Task: estimate the r2SCAN+rVV10 result for PbSnF4 (R-3m, #166).
Answer: mean atomic volume 16.6 A^3/atom

Q: What does r2SCAN with spin-orbit coupling give for vacancy-ordered double perovskite K2PdCl6 (Fm-3m)?
A: The CB-edge spin splitting Δ_c from r2SCAN is 0.000 meV, the VB-edge spin splitting Δ_v from r2SCAN is 0.000 meV, the energy separation between the valence-band maximum and the split-off band in r2SCAN is 0.068 eV, the CBM k-linear spin-splitting strength (r2SCAN+SOC) is 0.00 eV Å and the linear spin-splitting coefficient at the valence band maximum (r2SCAN) is 0.00 eV Å.

Q: What does DFT (r2SCAN) give for KPd3Si2 (P6/mmm)?
A: The total magnetic moment per atom is 0.00 μ_B/atom.

Task: estimate the r2SCAN+rVV10 result for Tc2O5F4 (P-1).
Answer: mean atomic volume 12.5 A^3/atom
Experiment gives Tc2O5F4 (P21/c) a volume of 14.42 Å³/atom (133 K, diffraction).

Task: estimate the r2SCAN+rVV10 result for RbSbP2S6 (P2_1, #4).
Answer: highest piezoelectric coupling k² for thickness-longitudinal vibration 4.7 %, maximum longitudinal piezoelectric strain coefficient 20.2 pC/N, piezoelectric coefficient e_33 along the direction of its maximum 0.84 C m⁻², maximum effective transverse piezoelectric coefficient e31,f 0.58 C m⁻², largest g_33 over all crystal orientations 87.7 mV m/N and maximum energy harvesting figure of merit e31,f²/ε 2.0 GPa

Q: What does DFT (r2SCAN) give for Lu3Ni2Ge3 (Cmcm, #63)?
A: The E_f is -0.85 eV per atom.

Q: What does r2SCAN, of the electrons alone, at long wavelengths give for LiBiSe2 (Fd-3m, #227)?
A: The optical refractive index is 3.236 and the optical anisotropy Δn is 0.000.

Q: What does DFT (r2SCAN) give for K2Sr2Hg (I4/mmm, #139)?
A: The total magnetic moment per atom is 0.00 μ_B/atom.

Q: What does a learned potential, on a structure that the potential relaxed and DFT didn't give for Ho5Mg3S7 (P4/nmm, #129)?
A: The MLIP-relaxed volume (no DFT relaxation) is 19.80 A^3/atom, the formation energy from a machine-learning potential on its own relaxed structure without DFT relaxation is -1.911 eV per atom and the MLIP energy above competing phases (MLIP-relaxed structure, no DFT relaxation) is 61 meV atom⁻¹.

Q: What does r2SCAN+rVV10 give for KMo4S8 (P-1, #2)?
A: The plasma frequency ratio (largest/intermediate) is 5.2.

Task: estimate the hybrid DFT (HSE06) result for MgInCl3 (Pm-3m, #221).
Answer: calculated band gap 4.35 eV

Q: What does r2SCAN+rVV10 with independent particles and r2SCAN+rVV10's gap, where absorption reaches 1 per μm give for LiAsSe2 (Cc, #9) (remark: by direct transitions alone, 0.15 eV above the indirect gap)?
A: The photon energy at which the absorption coefficient reaches 1 μm⁻¹ is 0.93 eV.

Task: estimate the DFT (r2SCAN) result for La2CBr (P6_3/mmc, #194).
Answer: mass density 6.10 g/cc, energy relative to competing phases -21 meV atom⁻¹, energy of cohesion 5.31 eV per atom and electronic DOS g(E_F) 0.46 per eV per atom

Q: What does hybrid DFT (HSE06) give for Cd3I4Cl2 (Pmmn, #59)?
A: The calculated band gap is 3.21 eV.

Q: What does r2SCAN+rVV10 give for K2ZrS3 (Cmc21)?
A: The total magnetic moment per atom is 0.00 μ_B/atom.

Q: What does r2SCAN+rVV10 give for Na2ZnSnS4 (I-42m, #121)?
A: The mean atomic volume is 20.8 A^3/atom.

Q: What does DFT (PBEsol) give for (H3O)LiSO4 (R3, #146)?
A: The minimum principal piezoelectric strain coefficient for a field along the polar axis is 0.1 pC/N, the k²_max (thickness-shear mode) is 2.9 %, the maximum effective transverse piezoelectric coefficient e31,f is 0.16 C m⁻² and the maximum energy harvesting figure of merit e31,f²/ε is 0.6 GPa.

Q: What does hybrid DFT (HSE06) give for KPaO3 (P4/mbm)?
A: The calculated E_g (direct) is 5.23 eV.

Task: estimate the a calculation of effective masses (r2SCAN on HSE06's structure, without spin-orbit coupling) result for CuScS2 (P3m1, #156).
Answer: absolute VBM offset between spin channels 0.00 eV and r2SCAN mean effective mass m* of the heavier carrier type 1.02 m0

Q: What does r2SCAN+rVV10 give for PtSnS (R3)?
A: The total magnetic moment per atom is 0.00 μ_B/atom.

Task: estimate the r2SCAN+rVV10 result for K4S3Cl2 (Cmc2_1, #36).
Answer: E_f -1.53 eV per atom

Task: estimate the DFT (PBEsol) result for LiLa6Sb (Fm-3m, #225).
Answer: mass density 6.60 g/cc and electronic DOS g(E_F) 1.36 per eV per atom

Q: What does r2SCAN, of the electrons alone, at long wavelengths give for TaO2F (P3_121, #152)?
A: The optical refractive index is 1.928 and the optical anisotropy Δn is 0.070.

Q: What does DFT (r2SCAN) give for Th2CP (R-3m, #166)?
A: The electrical resistivity at 300 K is 47.1 micro-ohm cm.

Q: What does DFT (r2SCAN) give for AgPb2InS4 (P2/m, #10)?
A: The total magnetic moment per atom is 0.00 μ_B/atom.

Q: What does DFT-LDA give for Sb4Te2Se (R-3m, #166)?
A: The total magnetic moment per atom is 0.00 μ_B/atom.

Task: estimate the PBEsol, fully quasi-harmonic result for Y3ZrC2H4 (P-3m1, #164).
Answer: fully quasi-harmonic average linear thermal expansivity at 300 K using the PBEsol functional 11.4 ppm/°C

Q: What does r2SCAN+rVV10 give for PbThTe (I4/mmm, #139)?
A: The total magnetic moment per atom is 0.00 μ_B/atom.

Q: What does DFT (r2SCAN) give for Y2Zr3O9 (P-1, #2) (remark: without LO-TO splitting)?
A: The highest optical phonon frequency at Γ is 776 cm^-1.

Task: estimate the hybrid DFT (HSE06) result for H2O2 (P41212).
Answer: ε_∞ 2.05, frequency of the lowest Γ-point optical mode 70 cm^-1 and highest optical phonon frequency for q → 0 including the nonanalytic term 3480 cm^-1

Task: estimate the DFT (r2SCAN) result for La2YbTh (P4/mmm, #123).
Answer: calculated band gap 0.00 eV

Q: What does hybrid DFT (HSE06) give for KLiO (Cmce, #64)?
A: The calculated band gap is 4.27 eV.